Ti2CuPdGa2 (P-6m2) | PET-OMAD-S (machine-learned potential) | elastic constant C44: 40.29 GPa | Poisson's ratio (Hill average): 0.321 | longitudinal speed of sound in a polycrystal: 5.134 km/s | transverse speed of sound in a polycrystal: 2.634 km/s | elastic Debye temperature: 360.5 K
AuAl (P63/mmc), on the lattice of AuSn | PBEsol | resistivity times mean free path, ρλ (in the basal plane): 9.553 10⁻¹⁶ Ω m² | resistivity times mean free path, ρλ (along c): 9.239 10⁻¹⁶ Ω m²
orthorhombic AlCuGaZr (Pmmm, No. 47) | PBEsol | energy of formation: -0.47 eV/atom
tetragonal Ga2LuPd2 (I4/mmm, No. 139) | PBEsol (remark: without LO-TO splitting) | top optical phonon: 271 cm-1
trigonal NSc2 (P-3m1, No. 164) | r2SCAN | energy of formation: -1.41 eV/atom
monoclinic Ca2HfO6Zr (C2/m, No. 12) | HISS+SOC | longitudinal speed of sound in a polycrystal: 6.538 km/s | transverse speed of sound in a polycrystal: 3.546 km/s | elastic Debye temperature: 508.3 K
rhombohedral AsO3Y (R3m, No. 160), in the InAsO3 lattice | HSE06 | mean distance to the nearest neighbour: 1.843 Å | mean distance from the Y site to its 6 nearest neighbours: 2.206 Å
tetragonal CuIn2PSe2 (I-4m2, No. 119) | WC | lowest optical phonon at the zone centre (negative if imaginary): 44.53 cm⁻¹
LaCuGa2Al4 (P4/mmm) | PET-MAD-S 1.6 (machine-learned potential) | volume: 18.3 Å³/atom
MgTi2C (R3m) | HSE06 | lowest optical phonon at the zone centre (negative if imaginary): 114.5 cm⁻¹
triclinic AuInO6Sc2 (P-1, No. 2) | SOGGA11 | calculated band gap: 1.98 eV
cubic sodium antimonide | PET-MAD-S 1.6 (machine-learned potential) | volume: 25.7 Å³/atom; vs observed: Na3Sb (P63/mmc): volume = 29.48 Å³/atom (diffraction)